| Compound | Space group | Case | Theory | Remark | Result | experiment |
|---|---|---|---|---|---|---|
| KLaSSe | R3m, #160 | - | DFT (PBEsol) | without LO-TO splitting | highest phonon wavenumber at q = 0 (without LO–TO splitting) 216 cm-1 | - |
| Ta₆W₅Co | Immm, #71 | - | DFT (r2SCAN) | - | enthalpy of formation -0.1 eV atom⁻¹ | - |
| CoNi₅Si₃ | Amm2, #38 | - | DFT (PBEsol) | - | calculated electronic band gap 0.0 eV | - |
| Co2ZrSi2 | I4/mmm | -2% uniaxial strain along [100] | TPSS | - | density of states N(E) averaged over approximately E_F ± 0.2 eV 0.467 states/eV per atom | - |
| cubic K₂TeBr₆ | - | uniaxial strain ε = -1% along [001] | GW (G0W0@r2SCAN) | - | calculated electronic band gap 3.4 eV | unstrained K2TeBr6 (P21/c): optical gap = 2.17 eV (optical) |
| Tl₂CaPbBr₆ | Fm3̄m, #225 | - | vdW-DF-cx | - | electron band mass 0.56 m_0 | - |
| Xe | P6₃/mmc, #194 | - | r2SCAN+D3(BJ) | - | calculated electronic band gap 6.9 eV | Xe (solid): band gap = 9.3 eV (direct) |
| C₁₀H₆N₂Se₂ | P1̄, #2 | - | r2SCAN+D3(BJ) | - | average volume per atom 13 A^3/atom | - |
| Li2NbVSe4 | P-6m2 | - | PET-OMat-S (machine-learned potential) | without LO-TO splitting | highest phonon wavenumber at q = 0 (without LO–TO splitting) 323 cm-1 | - |
| HfZrCo₂Zn₂ | Amm2, #38 | - | PET-OMat-S (machine-learned potential) | - | average volume per atom 15 A^3/atom | - |
| Ag2ZnSnSe3Te | Cm | - | MACE-MPA-0+D3(BJ) (machine-learned potential) | - | lowest optical-branch frequency at the BZ center (negative for an imaginary mode) 30.20 cm-1 | - |
| Ge | P4₃2₁2, #96 | biaxially strained by +1% in the (001) plane, cell otherwise fixed | hybrid DFT (HSE06) | - | calculated direct gap E_g,dir 0.933 eV; harmonic average of the effective mass of holes over crystal directions 0.303 m_0 | unstrained Ge (diamond, Fd-3m): hole mass = 0.3 m_e (300 K) |
| Al5Ga3N8 | C222 | +1.5% uniaxial strain along [100] | DFT (PBEsol) | - | harmonic average of the effective mass of holes over crystal directions 0.785 m_0; strain energy E_s 2.760 meV/atom; axial stress under uniaxial loading (tensile positive) 6.743 GPa | - |
| In3NAs2 | P3m1 | - | DFT (PBEsol) | - | average volume per atom 24 A^3/atom | - |
| In₂GeTe₄ | I4̄m2, #119 | - | DFT (PBEsol) | - | density of states N(E) averaged over approximately E_F ± 0.2 eV 0.588 states/eV per atom | - |
| monoclinic benzene (C6H6) | P21/c | - | HSE06+D3 | - | unit cell dimension a 5.626 Å; b-axis length 5.558 Å; c lattice constant 7.849 Å; mass density 1.134 g/cm3; average distance from each atom to its closest neighbor 1.083 Å; lattice angle β of the conventional cell 111.2 degrees | - |
| Mg₅RhCu | P4/mmm, #123 | - | AM05 | - | density of states N(E) averaged over approximately E_F ± 0.2 eV 0.404 states/eV per atom | - |
| CTe₂ | Cmce, #64 | at p = 2 GPa | PET-MAD-S 1.6 (machine-learned potential) | doubtful: it includes the strain energy of another functional's geometry | relative enthalpy ΔH vs. the P42/mnm polymorph -57.66 meV/atom | - |
| Pt₂Al | Pnma, #62 | under biaxial strain of +1.5% in the (100) plane | MEAM (force field) | - | average volume per atom 15 A^3/atom | - |
| Cu₃AgGa₂Al₂Te₈ | C2, #5 | under biaxial strain of -0.8% in the (001) plane | PBEsol0 | - | calculated electronic band gap 1.6 eV | - |
| Zr4Ti4Ag3Au | I4mm | - | AM05 | - | density of states N(E) averaged over approximately E_F ± 0.4 eV 0.908 states/eV per atom | - |
| MnSO4 | Cmcm | -3.6% biaxial strain in the (001) plane, other dimensions held | DFT (r2SCAN) | without LO-TO splitting | highest phonon wavenumber at q = 0 (without LO–TO splitting) 1268 cm-1 | - |
| MgSn₃O₄ | I4mm, #107 | with the lattice vectors of CdSn₃O₄ | r2SCAN+D3(BJ) | - | harmonic average of the effective mass of holes over crystal directions 1.166 m_0 | - |
| CN | P6₃mc, #186 | - | DFT (PBEsol) | - | average volume per atom 6 A^3/atom | - |
| Y₃InN₂ | P6₃/mmc, #194 | at p = 12 GPa | DFT (r2SCAN) | - | unit cell dimension a 3.399 Å; c lattice constant 20.73 Å; mass density 6.557 g/cm3; average distance from each atom to its closest neighbor 2.489 Å; shortest N–neighbor distance in the first coordination shell 2.333 Å; longest N–neighbour distance in the first coordination sphere 2.425 Å | - |
| AgHg₂GaTe₄ | I4̄2m, #121 | under biaxial strain of -2.25% in the (001) plane | hybrid DFT (HSE06) | - | average volume per atom 33 A^3/atom | - |
| Na₂ReF₆ | P3̄m1, #164 | - | hybrid DFT (HSE06) | - | net magnetic moment μ 0.3 μB per atom | - |
| ZnO | F4̄3m, #216 | strained +2.25% in shear between [110] and [001] | HSE06+BSE | - | optical transition energy (median) 7.817 eV | - |
| Fe9Al2In | P-3m1 | - | DFT (PBEsol) | - | unit cell dimension a 5.174 Å; c lattice constant 6.320 Å; mass density 7.608 g/cm3; average distance from each atom to its closest neighbor 2.545 Å | - |
| AuSnAs | C2, #5 | - | r2SCAN+D3(BJ) | doubtful: the gap is so narrow that the bands may be crossed or inverted | calculated electronic band gap 0.1 eV | - |
| Sb2Ga2SSe5 | P-3m1 | +1% uniaxial strain along [11-20] | r2SCAN+D3(BJ) | - | unit cell dimension a 3.812 Å; c lattice constant 18.79 Å; mass density 5.652 g/cm3; average distance from each atom to its closest neighbor 2.663 Å; shortest Sb–neighbor distance in the first coordination shell 2.738 Å; longest Sb–neighbour distance in the first coordination sphere 2.868 Å | - |
| Ta₂OsIr₂NiZn₂ | C2, #5 | - | DFT (r2SCAN) | doubtful: it includes the strain energy of another functional's geometry | enthalpy of formation -0.4 eV atom⁻¹ | - |